First-principles data

Formula, Space group, Case, Theory, Remark, Result, observed
Hf2GaC, "P63/mmc, no. 194", -, r²SCAN, -, heat of formation -0.87 eV/atom, -
BTaO4, "F-43m, no. 216", -, WC, doubtful, hole effective mass (harmonic mean over directions) 1.841 m_e, -
CrRh2Sn, "I4/mmm, no. 139", "+2% uniaxial strain along [110], other dimensions held", r²SCAN, -, net magnetization 0.00 μ_B/atom, -
Sn3InO, Pm-3m, +2% biaxial strain in the (001) plane, SevenNet-l3i5 (machine-learned potential), -, frequency of the lowest Γ-point optical mode (negative values denote imaginary frequencies) -284.3 cm-1, -
NbMo2, "Cmcm, no. 63", -, GGA-PBEsol, -, average volume per atom 16.0 Å³ per atom, -
Ti3Nb2Au, "P4/mmm, no. 123", -, GGA-PBEsol, "doubtful: the average over energy may be far from the value at the Fermi level itself, and can even change the other way", DOS near E_F (about ±0.2 eV) 1.342 states/eV per atom, -
wurtzite ZnTe, "P63mc, no. 186", -, r²SCAN+D3(BJ), -, average volume per atom 28.1 Å³ per atom, volume 27.59 Å³/atom (diffraction)
Rh2CuAl3, "P-3m1, no. 164", -, r²SCAN, -, density 7.347 g/cc; mean NN distance 2.574 Å; cell parameter a 4.203 Å; length of lattice vector c 5.175 Å; mean bond length between the Rh site and its 8 nearest neighbours 2.579 Å, -
TiGaSi, "Cmcm, no. 63", -, GGA-PBEsol, -, frequency of the lowest Γ-point optical mode (negative values denote imaginary frequencies) 108.2 cm-1; electron-phonon coupling strength λ 0.347; mean free path l_e of conduction electrons at room temperature 7.909 nm, -
TaNiSi, "F-43m, no. 216", "+2% biaxial strain in the (001) plane, other dimensions held", MACE-MPA-0 (machine-learned potential), -, frequency of the lowest Γ-point optical mode (negative values denote imaginary frequencies) 163.1 cm-1, -
LiNi2P2, I4/mmm, -, HSE, -, theoretical VBM–CBM gap 0.00 eV, -
LaZn2GaAl, "Imm2, no. 44", -, HSE, -, DOS near E_F (about ±0.2 eV) 0.228 states/eV per atom, -